Compound & Symmetry & System & observed & Theory & Remark & Calculated E_gap [eV] \\
\hline
lead tin sulfide Pb3SnS4 & R-3m, no. 166 & - & - & PBEsol0+SOC & doubtful: the k-mesh, or the interpolation on it, may be too coarse & 0.3 \\
calcium indium titanium oxide CaIn2TiO6 & R3, no. 146 & at 9 GPa & - & DD-r2SCANH & - & 5.5 \\
lithium barium phosphide LiBaP & P-6m2, no. 187 & - & - & DD-RSH-CAM & - & 1.5 \\
WAs & P4/nmm & - & - & sX-LDA & - & 0.0 \\
TlHCl & I4/mmm, no. 139 & - & - & HSE06 hybrid DFT & - & 4.4 \\
copper germanide Cu5Ge & R32, no. 155 & +2.4% biaxial strain in the (0001) plane, other dimensions held & - & HSE06 hybrid DFT & - & 0.0 \\
intermetallic TiV2Mo & Fm-3m, no. 225 & on the lattice of TiNb2Mo & - & DFT (PBEsol) & - & 0.0 \\
ordered BeSiP1.5Sb0.5 & C2, no. 5 & - & - & DFT (PBEsol) & - & 0.6 \\
strontium hafnium selenide Sr2HfSe4 & I4/mmm, no. 139 & - & - & OFR2 & - & 0.3 \\
Ti3Mo3Ge2Si & P-62m, no. 189 & -2% uniaxial strain along [0001] & - & LAK & - & 0.0 \\
In2GeTe & I-42d, no. 122 & +1.6% biaxial strain in the (001) plane & - & BLYP & - & 0.0 \\
Ge4RuP4 & P1, no. 1 & -3% biaxial strain in the (001) plane & - & DFT-LDA & - & 1.0 \\
barium platinate (BaPtO3) & Cmcm, no. 63 & - & - & HSE06 hybrid DFT & - & 2.5 \\
anatase titanium dioxide & - & +1.5% uniaxial strain along [110] & unstrained TiO2 (anatase, I41/amd): band gap 3.2 eV & HSE06 hybrid DFT & - & 3.6 \\
calcium lutetium tin oxide CaLu2SnO6 & R3, no. 146 & - & - & LDA (VWN) & - & 3.2 \\
barium calcium magnesium oxide BaCa2MgO & P4/mmm, no. 123 & on the lattice of BaSr2MgO & - & OFR2 & - & 0.0 \\
B2 RhGa & - & - & - & HSE12s & - & 0.0 \\
ordered In0.8Ga0.2As0.2Sb0.8 & Imm2, no. 44 & at 6 GPa & - & HSE06 hybrid DFT & - & 0.7 \\
CaMgGa3 & I-4m2 & - & - & HSE06 hybrid DFT & - & 0.0 \\
ordered Ta1.5Nb0.5W & P4/mmm, no. 123 & - & - & HSE06 hybrid DFT & - & 0.0 \\
Ti3Pd3GeSi2 & P-62m, no. 189 & - & - & PBEsol+DMFT & - & 0.0 \\
intermetallic YTiAl4 & F-43m, no. 216 & on the lattice of YScAl4 & - & HISS & - & 0.0 \\
Ba2CrNbS4O2 & I4/mmm, no. 139 & - & - & DFT-LDA & not the ground state & 0.0 \\
Be2Cd2STe3 & Pmm2 & - & - & GLLB-SC & - & 2.0 \\
intermetallic ScNbCo4 & F-43m, no. 216 & +2% biaxial strain in the (110) plane & - & SCAN & - & 0.0 \\
intermetallic HfNiZn2 & F-43m, no. 216 & - & - & TM & - & 0.0 \\
TaHfW4Mo2 & P-4m2 & - & - & DFT-LDA & - & 0.0 \\
indium niobate (InNbO4) & I-4m2, no. 119 & - & - & HSE06 hybrid DFT & - & 3.3 \\
intermetallic CaAuInGa & C2/m, no. 12 & at 4.5 GPa & - & DFT (PBEsol) & - & 0.0 \\
PbSi6C & P-42m, no. 111 & - & - & MS2 & - & 0.0 \\
tin disulfide (SnS2) & Pa-3, no. 205 & - & SnS2 (hexagonal, P-3m1): band gap 2.3 eV & LC-ωPBE & - & 4.8 \\
RbK2LaCl6 & R3 & - & - & HSE06 hybrid DFT & - & 6.6 \\